| crystal | symmetry | case | lab value | theory | remark | result |
|---|---|---|---|---|---|---|
| BaYMn₂O₅ | #123 | - | BaYMn2O5 (P4/nmm): ordered moment = 2.91 μB (for Mn, powder neutron diffraction) | r2SCAN | not the ground state | DOS near EF (about ±0.2 eV) 0.149 states/eV per atom; spin polarization near the Fermi level 38.26 %; max. atomic spin moment ms 3.925 μ_B |
| HfSSe | #156 | (0001) biaxial strain, ε = -1.5% | - | r2SCAN+D3(BJ) | - | electron effective mass 0.49 mₑ |
| CaMoO₃ | #63 | - | - | PBE | - | DOS near EF (about ±0.2 eV) 0.448 states/eV per atom |
| W₃MoO₁₂ | #75 | (001)-plane biaxial strain: -3%, cell clamped out of plane | - | HSE06@PBE | - | computed lowest direct bandgap 2.608 eV |
| NbWGe₂ | #47 | under an applied pressure of 3 GPa | - | revPBE | - | DOS near EF (about ±0.2 eV) 0.608 states/eV per atom; mean Fermi velocity ⟨vF⟩ 6.005 10⁵ m/s |
| Sr4SSe3 | R-3m | -0.5% uniaxial strain along [11-20] | - | PET-OMat-S (machine-learned potential) | - | E_strained − E_unstrained 0.139 meV atom⁻¹; σ (uniaxial, tension positive) -0.304 GPa |
| SnTi₂N₂O | #107 | - | - | PBEsol | without LO-TO splitting | highest-frequency Γ mode without LO–TO splitting 608 1/cm |
| HgZn₃Se₄ | #8 | - | - | PBE | - | formation energy per atom -0.53 eV per atom |
| cubic strontium titanium trioxide | - | (001)-plane biaxial strain: +3%, cell clamped out of plane | unstrained SrTiO3 (perovskite, Pm-3m): smallest direct gap = 3.75 eV (ellipsometry) | HSE06 | - | computed lowest direct bandgap 3.466 eV |
| ScYAl₂N₄ | #6 | - | - | PW91 | - | V/N 13.5 A^3/atom |
| Mg₂Co₂Ir₂O₉ | #165 | - | - | r2SCAN | - | net magnetic moment μ 0.13 Bohr magnetons per atom |
| Ga₂NSb | #8 | - | - | PBEsol | - | avg. NN distance at the Sb site (4 neighbors) 2.634 Å |